DFT results

Q: What does GGA-PBEsol give for Ga2S3 (gallium(III) sulfide) in R-3?
A: The lowest ω_opt(Γ) (< 0 if imaginary) is 74.29 cm-1.

Q: What does r²SCAN+D3(BJ) give for SO2 (sulfur dioxide) in P21 (at 6 GPa)?
A: The atomic volume is 13.5 A^3/atom.
Experimentally, SO2 (Aea2) at ambient pressure has a volume of 18.45 Å³/atom (143 K, diffraction).

Task: estimate the rVV10 result for W2Mo2Te7Se in Pm.
Answer: formation energy from the elements -0.12 eV atom⁻¹

Q: What does optB88-vdW give for ZrSn2S3Se3 in P3m1?
A: The atomic volume is 25.2 A^3/atom.

Task: estimate the HSE06 result for Nb3CN2 in Amm2.
Answer: average DOS within approximately ±0.2 eV of the Fermi level 0.172 states/eV per atom

Task: estimate the GGA-PBEsol result for RbK2TlBr4 in P2/m (+3.6% biaxial strain in the (001) plane, other dimensions held).
Answer: calculated minimum vertical band gap 3.669 eV

Task: estimate the GGA-PBEsol result for Pd2AgSn2 in P3m1.
Answer: bulk modulus B_0 118 GPa

Q: What does GGA-PBEsol give for Ni2Cu3Al3 in P-62m?
A: The atomic volume is 12.2 A^3/atom.

Task: estimate the GGA-PBEsol result for MgCd2HgS4 in Pm (-2.4% uniaxial strain along [001]) (remark: doubtful).
Answer: static ε_r 10.4

Task: estimate the MACE-MPA-0 (machine-learned potential) result for MgCd4O5 in I-4 (-1.5% uniaxial strain along [001]).
Answer: energy difference ΔE with respect to the unstrained lattice 0.346 meV per atom and uniaxial stress (tension positive) -0.450 GPa

Task: estimate the r²SCAN result for V2AlC (vanadium aluminum carbide) in R3m.
Answer: density 4.941 g/cm3, ⟨d_NN⟩ 2.186 Å, cell length a 2.882 Å, c-axis lattice parameter 19.75 Å and minimum pair distance r_min around V sites 2.005 Å
When V2AlC (P63/mmc) is measured, the density is 4.81 g/cm³ (polycrystal).

Q: What does HSE06 give for CuAgCoBr4 in I-4 (-1.5% uniaxial strain along [110])?
A: The c-axis lattice parameter is 11.18 Å, the density is 4.455 g/cm3, the ⟨d_NN⟩ is 2.478 Å, the minimum distance from Ag to its nearest neighbors is 2.718 Å and the longest center-to-vertex distance in the Ag coordination polyhedron is 2.719 Å.

Task: estimate the GGA-PBEsol result for In2GaAl2As5 in Imm2.
Answer: calculated minimum vertical band gap 0.517 eV

Q: What does r²SCAN+rVV10 give for alpha-platinum dioxide in P-3m1?
A: The atomic volume is 11.3 A^3/atom.

Task: estimate the HSE06 result for HfNbSnC in P-3m1.
Answer: formation energy from the elements -0.71 eV atom⁻¹

Q: What does GGA-PBEsol give for MgAl2GeN4 in Pm?
A: The formation energy from the elements is -1.04 eV atom⁻¹.

Q: What does rigid-ion Morse (force field) give for MgZnO2 in Pmn21 (+0.8% biaxial strain in the (001) plane)?
A: The energy difference ΔE with respect to the unstrained lattice is 0.295 meV per atom and the mean in-plane stress σ_∥ (positive = tensile) is 0.470 GPa.

Q: What does evGW0@r²SCAN give for NaLaHfO4 in P4/nmm?
A: The calculated minimum vertical band gap is 5.493 eV.

Q: What does r²SCAN give for RaSrPd2O6 in P3m1?
A: The cell length a is 5.715 Å, the c-axis lattice parameter is 5.331 Å, the density is 6.855 g/cm3 and the ⟨d_NN⟩ is 2.141 Å.

Task: estimate the TM result for Pd2CuAl in Fmmm.
Answer: average DOS within approximately ±0.4 eV of the Fermi level 0.258 states/eV per atom

Q: What does r²SCAN+D3(BJ) give for ZrTi2S3Se3 in P3m1?
A: The lowest ω_opt(Γ) (< 0 if imaginary) is 25.10 cm-1.

Task: estimate the mTASK result for LiHfPdAl in F-43m.
Answer: conduction-band effective mass 0.99 m_e

Task: estimate the r²SCAN result for CaHgO2 in P63/mmc.
Answer: lowest ω_opt(Γ) (< 0 if imaginary) 18.69 cm-1, average electronic part of the relative permittivity 3.920, long-wavelength refractive index n_∞ averaged over polarisation directions 1.980 and extraordinary minus ordinary refractive index 0.284

Q: What does r²SCAN+rVV10 give for CaF2-type nickel disilicide?
A: The atomic volume is 12.9 A^3/atom.
When NiSi2 (Fm-3m) is measured, the volume is 13.17 Å³/atom (diffraction).

Task: estimate the TASK result for Ga2Al2BP5 in R3m.
Answer: conduction-band effective mass 0.21 m_e

Task: estimate the r²SCAN result for K3LuBr6 in R3.
Answer: lowest ω_opt(Γ) (< 0 if imaginary) 38.92 cm-1, average electronic part of the relative permittivity 2.620, long-wavelength refractive index n_∞ averaged over polarisation directions 1.619 and extraordinary minus ordinary refractive index -0.003

Q: What does rVV10 give for C5As4 in R3c (remark: without LO-TO splitting)?
A: The highest phonon wavenumber at q = 0 (without LO–TO splitting) is 1322 cm-1.

Q: What does r²SCAN give for CsAuTe2Se in C2/c?
A: The formation energy from the elements is -0.54 eV atom⁻¹.

Q: What does HSE06+BSE give for RbKBaSrCl6 in R3?
A: The index of refraction at 589 nm (excitons included) is 1.734.

Q: What does optPBE-vdW give for SnSe2 (tin diselenide) in R3m?
A: The lowest ω_opt(Γ) (< 0 if imaginary) is 53.03 cm-1.

Q: What does PET-OMAD-S (machine-learned potential) give for Ag3AsO4 (silver arsenate) in P-43n (+1% biaxial strain in the (001) plane)?
A: The atomic volume is 14.3 A^3/atom.
In the lab, unstrained Ag3AsO4 (P-43n) shows a volume of 14.31 Å³/atom (diffraction).

Q: What does GGA-PBEsol give for RuCu2Al2 in P3m1?
A: The bulk modulus B_0 is 138 GPa.